DFT results

At the DFT (PBE) level, rhombohedral NaSe$_{2}$Y (space group R-3m) shows a cell volume per atom of 26 Å³ per atom.

At the DFT (PBE) level, tetragonal CuIr (space group P4/mmm) shows a cell volume per atom of 13 Å³ per atom.

According to GFN1-xTB (tight binding), face-centered cubic Ir has a cell volume per atom of 15 Å³ per atom. As measured, it has a volume of 14.15 Å³/atom (diffraction).

According to r2SCAN meta-GGA, trigonal MoTaW (space group P3m1) has a cell volume per atom of 16 Å³ per atom.

At the PET-MAD-S 1.6 (machine-learned potential) level, MAX-phase CGeTi$_{2}$ shows a cell volume per atom of 13 Å³ per atom.

According to PET-MAD-S 1.6 (machine-learned potential), wurtzite CdTe (pressure: 4.5 GPa) has a cell volume per atom of 32 Å³ per atom. Experiment gives CdTe (F-43m) at ambient pressure a volume of 34.01 Å³/atom (diffraction).

According to DFT (PBEsol), zinc-blende AlP (space group F-43m) (uniaxial strain ε = +1.6% along [001]) has a cell volume per atom of 21 Å³ per atom.

At the DFT (PBEsol) level, rhombohedral N$_{2}$NaTa (space group R-3m) shows a cell volume per atom of 12 Å³ per atom.

According to DFT (PBEsol), rhombohedral Sb (biaxial ε$_{∥}$ = +1%, (0001) plane) has a cell volume per atom of 30 Å³ per atom. Experimentally, unstrained Sb (R-3m) has a volume of 30.14 Å³/atom (diffraction).

According to WC, wurtzite OZn (uniaxial strain ε = +2.25% along [0001]) has a cell volume per atom of 12 Å³ per atom. As measured, unstrained OZn (P63mc) has a volume of 11.80 Å³/atom (diffraction).

According to DFT (PBE), antifluorite Li2S (space group Fm-3m) (at 5 GPa) has a cell volume per atom of 14 Å³ per atom. As measured, Li2S (Fm-3m) at ambient pressure has a volume of 15.62 Å³/atom (diffraction).

At the DFT (PBE) level, B2 MgPd shows a cell volume per atom of 16 Å³ per atom. Measurements on it find a volume of 15.78 Å³/atom (diffraction).